According to r2SCAN+U, CoMnO2 in Pna21 has a ρ of 4.80 g/cm^3 and a formation energy with respect to competing phases of 13 meV/atom. At the r²SCAN level, Ti₂VC₂ in C2/m shows a ΔHf of -0.76 eV/atom. At the r2SCAN+rVV10 level, KRuP in P2₁3 shows a total magnetic moment per atom of 0.00 Bohr magnetons per atom. According to r²SCAN, Ba₂AlRuO₆ in Fm3̄m has a total magnetic moment per atom of 0.00 Bohr magnetons per atom. At the r²SCAN level, Ca3N2 in R-3c (gap: G0W0, wavelength: 589, thickness: 500) shows a calculated Kane energy at the minimum direct band gap of 2.70 eV. According to PBE0, rock-salt RbF in Fm-3m has a cell volume per atom of 23.0 Å3/atom. In the lab, it shows a volume of 22.43 Å³/atom (diffraction). According to r²SCAN, CsGaS₂-mC16 in C2/c has a total magnetic moment per atom of 0.00 Bohr magnetons per atom. According to AFQMC on cohesion (with the RPA's size correction), BN in F4̄3m has a cohesive energy from auxiliary-field quantum Monte Carlo of 6.79 eV/atom and a correlation share of E_coh of 30 %. Experiment gives it a cohesive energy of 6.8 eV per atom (zincblende). According to GGA-PBE, NaLuTe₂ in R3̄m has an elastic shear modulus of 19.2 GPa and a tensile modulus of 48 GPa. At the G0W0 from HSE06 level, beta-SrCN₂ in R3̄m (start: HSE06) shows a minimum direct G0W0 band gap (HSE06 starting point) of 6.86 eV and a G0W0 offset of the lowest direct gap above the band gap (HSE06 starting point) of 0.98 eV. According to r2SCAN+U, CoMnO3(OH) in Pc has a bulk modulus B of 196 GPa. According to r²SCAN, Mn₃B₁₀ in C2/m has a cell volume per atom of 7.3 Å3/atom. At the r2SCAN+U+rVV10 level, MnBr₂ in Pna2₁ shows a total magnetic moment per atom of 0.00 Bohr magnetons per atom. According to HSE, Tl2O3 in Pmma has a calculated Eg of 0.00 eV. When Tl2O3 (avicennite, Ia-3) is measured, the band gap is 1.6 eV. At the GGA-PBE level, Ti₅W₄Os₃Cu₆ in P4mm shows a ρ of 12.33 g/cm^3, a formation energy with respect to competing phases of 31 meV/atom, an E_coh per atom of 6.16 eV/atom and a N(EF) of 0.43 per eV per atom. According to r²SCAN, SrNi4PtSb3 in Amm2 has a cell volume per atom of 18.5 Å3/atom. According to GGA-PBEsol, YbOI in P4/nmm has a ΔE(f → empty bands) in the Hubbard-I limit of 7.8 eV. At the r2SCAN+D4 level, N₂S₃Cl₂ in P2₁ shows a ρ of 2.05 g/cm^3 and a formation energy with respect to competing phases of 331 meV/atom. According to r2SCAN+rVV10, BaAgO₂Cl in Cmcm has an elastic shear modulus of 18.5 GPa and a tensile modulus of 48.4 GPa. According to GGA-PBE, V₃HO₃ in Pm3̄m has a total magnetic moment per atom of 0.00 Bohr magnetons per atom. According to r²SCAN, CaMgO₂ in R3̄m has a calculated Eg of 5.00 eV. According to r²SCAN, CsSrLaWO6 in F-43m has a ρ of 6.60 g/cm^3, a formation energy with respect to competing phases of 143 meV/atom and an E_coh per atom of 5.94 eV/atom. At the r2SCAN+rVV10 level, LiPbF3 in R-3 shows a total magnetic moment per atom of 0.00 Bohr magnetons per atom. At the HSE level, ilmenite-type LiAsO₃ shows a calculated Eg of 5.85 eV. According to r2SCAN+rVV10, InNbI₈ in Cmcm has a ΔHf of -0.54 eV/atom. According to HSE, SiB₄S₄ in I4̄ has a calculated minimum direct energy gap of 3.42 eV. According to GGA-PBE, MnSe in P6̄m2 has a cell volume per atom of 19.3 Å3/atom. In the lab, MnSe (P63mc) shows a volume of 24.70 Å³/atom (diffraction). According to r2SCAN+rVV10, KSbS₂ in C2/c has a cell volume per atom of 28.6 Å3/atom. At the r²SCAN level, Cs₂NaNbF₆ in Fm3̄m shows a calculated Eg of 0.82 eV. At the r²SCAN level, Cs2(BF4)Cl in I4/mcm shows a formation energy with respect to competing phases of 47 meV/atom. At the r²SCAN level, BaCu₂O₂ in C222 shows a ΔHf of -1.46 eV/atom. At the r2SCAN+rVV10 level, MnWO4 in C2/m shows a largest site-resolved magnetic moment of 3.27 μB, a saturation magnetization of 0.00 T, an absolute value of the spin polarization at EF of 0.0 % and an energy gain of the FM state over the most stable alternative spin configuration of -43 meV per magnetic atom. When MnWO4 (P2/c) is measured, the ordered moment is 4.42 μB (for Mn).